Calculations on Sr2CuO2F2 (space group I4/mmm) with r2SCAN+rVV10 yield an atomic volume of 14 A^3/atom.
Calculations on SrPbF6 (space group Fm-3m) with r2SCAN+SOC yield an atomic volume of 22 A^3/atom. Measurements on SrPbF6 (P42/mmc) find a volume of 15.20 Å³/atom (diffraction).